First-principles data

With PBEsol, we obtain for NbRu2Pt (C2/m) a density of states within about 0.4 eV of the Fermi level of 0.730 states/eV per atom.
Calculations on Cs2 H6 K1 Ru1 (Fm-3m) with HSE06 (remark: doubtful: the run may have ended in a false, metastable or unconverged electronic or spin state; without LO-TO splitting) yield a highest zone-center phonon frequency of 2073 cm⁻¹.
Calculations on NiAl2 (Fm-3m) with r²SCAN yield a highest zone-centre vibration of the computed cell of 334.6 cm⁻¹.
Calculations on Br1 Cs2 I3 Pb1 (Immm) with PBEsol yield a volume of 49.3 Å³ per atom.
Calculations on FeSi2 (Fm-3m) with MS-PBEl yield a volume of 12.8 Å³ per atom. In the lab, FeSi2 (P4/mmm) shows a volume of 12.47 Å³/atom (diffraction).
Calculations on Cu1 Nb1 (P4/mmm) with BEEF-vdW yield a density of states within about 0.2 eV of the Fermi level of 0.894 states/eV per atom, a mean Fermi velocity of 5.204 10⁵ m/s, a shear modulus (Hill average) of 50.41 GPa, a Young's modulus (Hill average) of 136.5 GPa, an elastic constant C11 of 222.5 GPa and an elastic constant C12 of 124.5 GPa.
With r²SCAN, we obtain for Ag1 Au5 Fr2 S4 (P-1) a volume of 31.0 Å³ per atom.
Calculations on Mg1 Mn1 Pt2 Sr1 (I-4m2) with BLYP (remark: not the ground state) yield a volume of 22.2 Å³ per atom.
Calculations on Cs5 Cu1 O2 Te1 (P4/mmm) (at 0.5 GPa) with TPSSh yield a theoretical smallest direct gap of 1.800 eV.
Calculations on Ta5Cu (Cmmm) with PBEsol yield an elastic Debye temperature of 245.4 K.
Calculations on ordered Zn0.75Cd0.25Sn2 (Pm-3m) with r2SCAN+SOC yield a theoretical band gap of 0.00 eV.
Calculations on Zr3RhAl3Ge2 (P-62m) with PET-OMat-S (machine-learned potential) yield a bulk modulus of 122 GPa.
Calculations on As2 Ba3 Br3 P1 Sr3 (Cm) (+2.4% biaxial strain in the (010) plane) with PBEsol (remark: doubtful) yield a static dielectric constant of 15.3.
Calculations on RbAgSi2 (P4/mmm) with AM05 (remark: doubtful) yield a mean electronic relative permittivity of 4.907 and a long-wavelength refractive index (mean over directions) of 2.215.
With LDA, we obtain for BeZn3S4 (P-43m) a static dielectric constant of 8.5.
Calculations on BaZnGe (P-6m2) with PBEsol yield an elastic Debye temperature of 256.5 K.
With PET-MAD-S 1.6 (machine-learned potential), we obtain for Ga1 Hf2 Li1 (Fm-3m) a formation energy of -0.12 eV per atom.
With SCAN, we obtain for Cu1 Nb1 Pt2 (Pmmm) (on the lattice of WPt2Cu) a density of states within about 0.2 eV of the Fermi level of 0.462 states/eV per atom and a mean Fermi velocity of 6.434 10⁵ m/s.
Calculations on Se1 Te5 Zn6 (Pmm2) with HSE06 yield a mean electron effective mass of 0.12 electron masses.
With r²SCAN, we obtain for Hf1 S4 Se2 Zr2 (P-3m1) a hole mass (harmonic mean over directions) of 0.345 m_e.
Calculations on S1 Se2 Sn4 Te1 (Cmmm) with SevenNet-0 (machine-learned potential) yield a bulk modulus of 44 GPa.
Calculations on Ga1 Ni1 Pd1 Ti1 (F-43m) with LDA yield a density of states within about 0.2 eV of the Fermi level of 0.813 states/eV per atom and a mean Fermi velocity of 2.839 10⁵ m/s.
With LDA, we obtain for HP3-silicon disulfide a bulk modulus of 31 GPa.
With HSE06, we obtain for Be1 Br1 Cl2 Cs1 (Cc) a theoretical band gap of 6.40 eV.